* ordered Sn0.5Si0.5O2 [P2_1, No. 4], +3% (001) biaxial strain, out-of-plane dimension fixed: PBEsol calculated smallest direct gap 3.100 eV
* scandium indium gallium oxide (ScInGa2O6) [P-3m1, No. 164], -1% equibiaxial strain in (10-10): MACE-MPA-0+D3(BJ) (machine-learned potential) volume 11.4 Å³ per atom
* rocksalt AgBr [Fm-3m, No. 225]: r2SCAN volume 24.2 Å³ per atom [experimental value: volume 24.04 Å³/atom (diffraction)]
* strontium calcium fluoride (SrCa2F6) [P-3m1, No. 164], -2.4% equibiaxial strain in (0001): r2SCAN mean electronic relative permittivity 2.209
* yttrium indium gallium nitride (YInGaN3) [Imm2, No. 44]: PBE mean electron mass 0.10 electron masses
* Nb2W2S4Te3Se, sheet: LDA (remark: doubtful: it includes the strain energy of another functional's geometry) energy of formation -0.68 eV per atom
* titanium tin sulfide (TiSn3S8) [R-3m, No. 166]: PBEsol calculated band gap 0.48 eV
* GeSb [Fm-3m], on the lattice of SnSb: PBEsol elastic constant C44 17.94 GPa, Poisson's ratio (Hill average) 0.160, longitudinal speed of sound in a polycrystal 3.193 km/s, transverse speed of sound in a polycrystal 2.031 km/s, elastic Debye temperature 218.8 K
* ordered Ta3Sn0.5Ge0.5 [Pm-3, No. 200], +1% equibiaxial strain in (001): PBEsol volume 17.7 Å³ per atom
* palladium nickel germanide (PdNiGe) [P6_3/mmc, No. 194]: LDA density of states within about 0.2 eV of the Fermi level 0.589 states/eV per atom
* intermetallic FePd6Au [P4/mmm, No. 123], +1% equibiaxial strain in (110): PBE net moment 0.61 μB per atom
* HfTaNi6 [P-6m2]: MACE-MPA-0 (machine-learned potential) lowest optical phonon at the zone centre (negative if imaginary) 84.93 cm⁻¹
* Ti3C2Si [P6_3/mmc, No. 194], +1.6% equibiaxial strain in (0001): r2SCAN density of states within about 0.4 eV of the Fermi level 0.307 states/eV per atom
* tantalum molybdenum sulfide (TaMoS4) [P-6m2, No. 187], +2.4% (0001) biaxial strain, out-of-plane dimension fixed: PBE+D3(BJ) calculated band gap 0.00 eV
* chromium fluoride (CrF2) [P4_2/mnm, No. 136]: PET-OMat-S (machine-learned potential) (remark: not the ground state) volume 13.4 Å³ per atom [experimental value: CrF2 (P21/c): volume 12.96 Å³/atom (diffraction)]
* 3R-MoS2 [R3m, No. 160], under 1 GPa: PBE0@PBE calculated smallest direct gap 2.963 eV
* PdWS3Se [P3m1], at 4.5 GPa: rev-vdW-DF2 calculated band gap 0.00 eV
* LaTaN2O [Fmmm, No. 69]: PET-MAD-S 1.6 (machine-learned potential) volume 13.1 Å³ per atom
* NaAuBr2 [R-3m]: GLLB-SC mean electron mass 0.30 electron masses
* TaMoSe4 [P-6m2], -0.75% biaxial strain in the (0001) plane: vdW-DF-cx density of states within about 0.2 eV of the Fermi level 0.437 states/eV per atom
* intermetallic Pt2NiCu9 [P4/mmm, No. 123], under +3.6% shear between [001] and [100]: WC (remark: doubtful) density of states within about 0.4 eV of the Fermi level 0.475 states/eV per atom
* lanthanum tantalum oxide (LaTaO4) [P2/c, No. 13], under +6.75% shear between [001] and [010]: PBE hole mass (harmonic mean over directions) 2.012 m_e, energy relative to the unstrained cell 12.70 meV/atom, shear stress 4.255 GPa
* tantalum titanium carbide (TaTiC2) [P4/mmm, No. 123]: PBEsol density of states within about 0.2 eV of the Fermi level 0.303 states/eV per atom, mean Fermi velocity 6.764 10⁵ m/s
* SrSbP [P4/nmm, No. 129], +2.4% (001) biaxial strain, out-of-plane dimension fixed: LAK (remark: doubtful: the k-mesh, or the interpolation on it, may be too coarse) density of states within about 0.2 eV of the Fermi level 0.116 states/eV per atom